Calculated properties

Crystal, Symmetry, System, Theory, Result, expt.
Sn2 Ti2 Zn2 Zr1, Fmmm, -1% (010) biaxial strain, DFT-LDA, volume 17.2 Å³ per atom, -
ScInN2, P4/mmm, -, PET-MAD-S 1.6 (machine-learned potential), volume 12.0 Å³ per atom, -
As4 Ba3 Cd2, C2/m, -, PET-OMat-S (machine-learned potential), volume 30.7 Å³ per atom, "volume 29.56 Å³/atom (296 K, diffraction)"
B2 Fe1 Ni1, P21/m, +1.6% strain applied along the [001] axis, DFT (PBEsol), calculated bandgap 0.00 eV, -
Mo2SSe3, P-3m1, -1.5% biaxial strain in the (0001) plane, r2SCAN+D3(BJ), cell parameter a 3.216 Å; lattice parameter c 25.86 Å; mass density 6.606 g cm⁻³; mean nearest-neighbor separation 2.475 Å; distance from molybdenum to the closest atom in its first coordination shell 2.404 Å; longest Mo bond length in the first coordination shell 2.516 Å, -
O5 V2, -, "two-dimensional (2D) nanosheet, uniaxial strain of -1.5% parallel to the shortest primitive vector", PET-OMAD-S (machine-learned potential), E_strain 1.371 meV/atom; uniaxial membrane stress (negative in compression) -0.994 N/m, -
As1 Bi1 Ca2 K2, P4mm, -, DFT (PBEsol), "elastic stiffness c33 33.39 GPa; elastic stiffness c44 6.44 GPa; Poisson's ratio (Hill) 0.285; speed of sound (longitudinal, polycrystalline) 3.158 km s⁻¹; transverse sound velocity v_t of the polycrystalline aggregate 1.731 km s⁻¹; Debye temperature from elastic wave velocities 173.9 K", -
Cd1 Cl6 Ni2, -, two-dimensional (2D) nanosheet, HSE06 hybrid DFT, E_vac − E_VBM 8.20 eV, -